First-principles data

Within DFT (PBE), AlIn2P3 in P3m1 is found to have a heat of formation of -0.3 eV per atom.

Within SevenNet-l3i5+D3(BJ) (machine-learned potential), ordered Zr0.25Hf0.75O2 in C222 is found to have a bulk modulus B0 of 186 GPa.

NbCl4 (niobium tetrachloride) in C2/m (under 0.5 GPa) was studied in HSE06@PBE, where its computed minimum direct band gap equals 1.935 eV.

Within rSCAN, ordered Ge0.75Si0.25 in P6_3mc (remark: doubtful: it includes the strain energy of another functional's geometry) is found to have a heat of formation of 0.0 eV per atom.

In experiments on W0.75Mo0.25S2 (alloy, P63/mmc), the optical gap is 1.9 eV (1 layer, reflectance contrast at room temperature). ordered W0.75Mo0.25S2 in P-6m2 ((0001) plane strained biaxially by -4.5%) was studied in PBE0@PBE, where its computed band gap equals 2.1 eV.

ZnSiN2 (zinc silicon nitride) in P-6m2 (with the lattice vectors of ZnGeN2) was studied in rev-vdW-DF2, where its average nearest-neighbor distance equals 1.904 angstrom and its average Si-site bond length (3 nearest neighbors) equals 1.904 angstrom.

Within HSE06@PBE, ordered Ga0.8Al0.2P in Imm2 ((001) plane strained biaxially by -2.4%) is found to have a computed minimum direct band gap of 2.458 eV.

Within DFT-LDA, NiAs-type titanium monotelluride (remark: doubtful) is found to have a Fermi velocity averaged over the Fermi surface of 2.095 10⁵ m/s.

Within DFT (PBEsol), TaNb2P3 in I4/mmm (at 4 GPa) is found to have a cell volume per atom of 16 Å3/atom.

SnPb3O4 in Pm ((001) plane strained biaxially by -1%) was studied in rev-vdW-DF2, where its unit cell dimension a equals 5.518 angstrom, its lattice parameter b equals 4.628 angstrom, its c lattice constant equals 5.943 angstrom, its density ρ equals 8.832 g/cc, its average nearest-neighbor distance equals 2.218 angstrom and its minimum first-shell distance around O equals 2.108 angstrom.

GeSc2Se2Te2 in I-4m2 (+1% biaxial strain in the (001) plane) was studied in DFT (r2SCAN), where its CBM effective mass equals 0.52 mₑ.

Within MS2, CsCl (cesium chloride) in Pm-3m ((110) plane strained biaxially by -1.5%) is found to have a wavenumber of the lowest-lying optical phonon at the Brillouin zone centre (negative if imaginary) of 88.97 cm-1.

CdZn3S2SeTe in Cm ((001) plane strained biaxially by +0.5%) was studied in DFT (r2SCAN), where its strain energy equals 0.319 meV atom⁻¹ and its direction-averaged in-plane stress σip (positive for tension) equals 0.526 GPa.

Within DFT-LDA, CaZrO3 (calcium zirconate) in P3m1 ((0001) plane strained biaxially by +2%) (remark: without LO-TO splitting) is found to have an ω_max(Γ) of 634 cm-1.

Ti3NbO8 in C2/m ((001) plane strained biaxially by -1.2%) was studied in DFT (PBEsol), where its cell volume per atom equals 11 Å3/atom.

V2HfO6 in C222 ((100) plane strained biaxially by -3%) was studied in DFT (PBE), where its unit cell dimension a equals 5.880 angstrom, its lattice parameter b equals 9.978 angstrom, its c lattice constant equals 6.219 angstrom, its density ρ equals 3.426 g/cc, its average nearest-neighbor distance equals 1.793 angstrom and its minimum first-shell distance around O equals 1.773 angstrom.